{"formula": "AlLaNbO6Pb", "sg": "#216", "case": "at 5 GPa", "xc": "GGA-PBE", "lattice parameter along the a axis [Å]": 7.830, "crystal density [g/cm^3]": 7.776, "mean distance to the closest neighbouring atom [Å]": 2.083, "minimum first-shell coordination distance d_min of La [Å]": 2.769, "d_max from La to its first coordination shell [Å]": 2.769, "relative change in volume ΔV/V0 [%]": -2.631}
{"formula": "CaNb4O12Sn2Sr", "sg": "#139", "xc": "MACE-MPA-0 (machine-learned potential)", "mean atomic volume [Å3/atom]": 13.6}
{"formula": "GeIn2O7Si", "sg": "#8", "xc": "mBJ", "remark": "doubtful", "hole conductivity effective mass (directional harmonic mean) [m_0]": 2.734}
{"formula": "AuNaO8Re2", "sg": "#82", "case": "at 6 GPa", "xc": "PET-OMAD-S (machine-learned potential)", "mean atomic volume [Å3/atom]": 12.3}
{"formula": "Pb5STe4", "sg": "#139", "xc": "GGA-PBE", "effective mass of electrons [m_0]": 0.19}
{"formula": "orthorhombic N2SnZn", "sg": "#33", "xc": "r²SCAN+SOC", "mean atomic volume [Å3/atom]": 13.5}
{"formula": "La2O6PbZr", "sg": "#14", "xc": "GGA-PBEsol", "crystal density [g/cm^3]": 7.017, "mean distance to the closest neighbouring atom [Å]": 2.200, "lattice parameter along the a axis [Å]": 9.568, "lattice constant b [Å]": 5.572, "cell length c [Å]": 5.968, "cell angle beta (conventional cell) [deg]": 90.63}
{"formula": "HfTiNb2N4", "sg": "P2/m", "case": "+1.5% biaxial strain in the (001) plane, other dimensions held", "xc": "GGA-PBEsol", "DOS near EF (about ±0.2 eV) [states/eV per atom]": 0.413, "elastic strain energy [meV/atom]": 9.703, "mean in-plane normal stress in the tension-positive convention [GPa]": 9.893}
{"formula": "FK", "sg": "#225", "xc": "r²SCAN", "computed lowest direct bandgap [eV]": 6.930, "experiment": "band gap = 11.0 eV (rock-salt, approximate)"}
{"formula": "WO3", "sg": "Pm-3m", "case": "+2% uniaxial strain along [001]", "xc": "GGA-PBEsol", "elastic strain energy [meV/atom]": 9.957, "stress along the uniaxial loading direction (positive for tension) [GPa]": 11.60}
{"formula": "As2Ga3P", "sg": "#9", "case": "+1.5% biaxial strain in the (010) plane", "xc": "GGA-PBEsol", "computed lowest direct bandgap [eV]": 0.602}
{"formula": "Mg3Zn5O8", "sg": "Pm", "xc": "HSE06@PBE", "computed lowest direct bandgap [eV]": 3.341}
{"formula": "B2 AlNi", "sg": "#221", "case": "-0.8% uniaxial strain along [001]", "xc": "GGA-PBEsol", "DOS near EF (about ±0.2 eV) [states/eV per atom]": 0.410, "mean magnitude of the group velocity on the Fermi surface [10⁵ m/s]": 7.422, "elastic strain energy [meV/atom]": 0.226, "stress along the uniaxial loading direction (positive for tension) [GPa]": -0.819}
{"formula": "PbZrO3", "sg": "Amm2", "case": "+1.6% biaxial strain in the (001) plane", "xc": "LAK", "mean atomic volume [Å3/atom]": 15.4, "experiment": "unstrained PbZrO3 (Amm2): volume = 14.36 Å³/atom (diffraction)"}
{"formula": "willemite-II Si3N4", "sg": "I-43d", "case": "-0.75% uniaxial strain along [111]", "xc": "GGA-PBEsol", "remark": "doubtful: the k-points may have missed a band edge, or a crossing of bands", "effective mass of electrons [m_0]": 0.58, "experiment": "Si3N4 (amorphous): electron mass = 0.5 m_e (film, approximate value)"}
{"formula": "Rb2NaInF6", "sg": "Fm-3m", "xc": "optB88-vdW", "effective mass of electrons [m_0]": 0.58}
{"formula": "MgO4Sn3", "sg": "#6", "case": "at 2 GPa", "xc": "GGA-PBE", "crystal density [g/cm^3]": 4.963, "mean distance to the closest neighbouring atom [Å]": 2.053, "Sn-site bond length averaged over the 4 nearest neighbours [Å]": 2.400}
{"formula": "Li4BaMgSi2", "sg": "Pmm2", "case": "-3.6% biaxial strain in the (100) plane", "xc": "MACE-MPA-0 (machine-learned potential)", "remark": "doubtful: it relaxed to a cell whose proportions differ from the given one's by over 8%", "elastic strain energy [meV/atom]": 8.827, "mean in-plane normal stress in the tension-positive convention [GPa]": -1.980}
{"formula": "TiNb2N3", "sg": "C2/m", "xc": "GGA-PBE", "bulk elastic modulus [GPa]": 296}
{"formula": "S3SeTaW", "case": "2D form, -1% uniaxial strain in its plane, at right angles to a shortest lattice vector", "xc": "GGA-PBEsol", "DOS near EF (about ±0.2 eV) [states/eV per atom]": 0.501, "elastic strain energy [meV/atom]": 1.188, "uniaxial stress (tension positive) [N/m]": -1.180}
{"formula": "antiperovskite CFe3Ga", "xc": "GGA-PBE", "bulk elastic modulus [GPa]": 220}
{"formula": "TiGeN2O", "sg": "Cc", "xc": "GGA-PBE", "mean atomic volume [Å3/atom]": 15.8}
{"formula": "As4Cu6K3Na3", "sg": "#8", "xc": "GGA-PBEsol", "mean atomic volume [Å3/atom]": 21.6}
{"formula": "Ga9La2Ni3", "sg": "#63", "xc": "GGA-PBE", "ΔEf [eV atom⁻¹]": -0.49}